DFT results

r2SCAN, harmonic gives SrGeN2 (space group I-42d) a minimum optical phonon frequency at q = 0 (r2SCAN, imaginary given as negative) of 128 cm⁻¹, a r2SCAN frequency of the highest-lying Γ phonon before the LO-TO correction of 784 cm⁻¹, a lowest wavenumber of the cell-doubling phonons calculated with r2SCAN (negative if imaginary) of -50 cm⁻¹, a largest imaginary phonon frequency (r2SCAN, given as negative, 0 if none) of -50 cm⁻¹ and a maximum phonon wavenumber at the r2SCAN level of 805 cm⁻¹.
Measurements on CsPrCdSe3 (Cmcm) find a density of 5.318 g/cm³ (orthorhombic, 153 K, calculated from X-ray cell). r2SCAN+rVV10 gives CsPrCdSe3 (space group Cmcm) a ρ_calc of 5.26 g/cm3 and a formation energy with respect to competing phases of -5 meV atom⁻¹.
DFT (PBEsol) gives CaRh6As3Te (space group P-6m2) an atomic volume of 16.0 A^3/atom.
r2SCAN meta-GGA gives EuPd2Si2 (space group I4/mmm) a ρ_calc of 7.85 g/cm3, a formation energy with respect to competing phases of -60 meV atom⁻¹, an energy of cohesion of 4.79 eV atom⁻¹ and a density of states at the Fermi level of 0.74 per eV per atom.
DFT (PBE) predicts that TlAuPSe3 (space group C2/m) has a ρ_calc of 6.54 g/cm3, a formation energy with respect to competing phases of 4 meV atom⁻¹ and an energy of cohesion of 2.95 eV atom⁻¹.
r2SCAN meta-GGA gives Ba3Ag2O5 (space group Immm) an atomic volume of 17.6 A^3/atom.
r2SCAN+rVV10 predicts that LiMnH2F6 (space group P-1) (remark: the magnetic order is undecided) has an energy advantage of parallel spin alignment over the best alternative arrangement of 0.0 meV per magnetic atom.
rev-vdW-DF2 gives CuSnF3 (space group R3m) a ΔHf of -1.77 eV atom⁻¹.
r2SCAN+rVV10 predicts that Rb2SiCl6 (space group Fm-3m) has a net magnetization of 0.00 μB per atom.
r2SCAN meta-GGA gives Sr2CrRuO6 (space group Cmc21) a maximum on-site magnetic moment of 2.03 Bohr magnetons and a net magnetization of 0.00 T.
PBEsol+DMFT at 600 K with a fixed double counting gives high-temperature cubic Ni3Sn (double counting: fixed, kelvin: 600) a magnetic-ion character at the poorer band edge in DMFT, set to 0 if gapless or if a wide band determines the gap of 0.0 %.
r2SCAN meta-GGA gives Fe2Rh3 (space group I4/mmm) a ρ_calc of 10.23 g/cm3, a formation energy with respect to competing phases of 12 meV atom⁻¹, an energy of cohesion of 5.31 eV atom⁻¹ and a density of states at the Fermi level of 0.27 per eV per atom.
r2SCAN meta-GGA predicts that RbCrO2 (space group R-3m) has a K of 126 GPa, a modulus of rigidity of 78 GPa and an elastic modulus of 194 GPa.
r2SCAN+rVV10 predicts that BiAl4Se5 (space group P1) has a ρ_calc of 4.55 g/cm3, a formation energy with respect to competing phases of 37 meV atom⁻¹ and an energy of cohesion of 3.89 eV atom⁻¹.
r2SCAN+rVV10 gives Hg2CdZnSe4 (space group I-42m) a modulus of rigidity of 16 GPa and an elastic modulus of 44 GPa.
r2SCAN+rVV10 gives LuAcS3 (space group Cmcm) a ΔHf of -2.49 eV atom⁻¹.
HSE06 hybrid DFT gives NaCuO2 (space group C2/m) a net magnetization of 0.00 μB per atom.
r2SCAN meta-GGA predicts that LaBC5 (space group C2) has a modulus of rigidity of 100 GPa and an elastic modulus of 252 GPa.
r2SCAN meta-GGA predicts that LiCuSi (space group Cmcm) has a computed energy band gap of 0.00 eV.
r2SCAN meta-GGA gives Li2MnH4 (space group Pbam) a ΔHf of -0.25 eV atom⁻¹.
r2SCAN meta-GGA predicts that GaRuO4 (space group P21/c) has a net magnetization of 0.00 μB per atom.
r2SCAN+rVV10 predicts that CaCu4As2 (space group R-3m) has an atomic volume of 15.6 A^3/atom.
r2SCAN meta-GGA predicts that YMnPt (space group P-62m) has a computed energy band gap of 0.00 eV.
When KCu3S2 (C2/m) is measured, the volume is 18.23 Å³/atom (diffraction). r2SCAN meta-GGA gives KCu3S2 (space group C2/m) an atomic volume of 17.8 A^3/atom.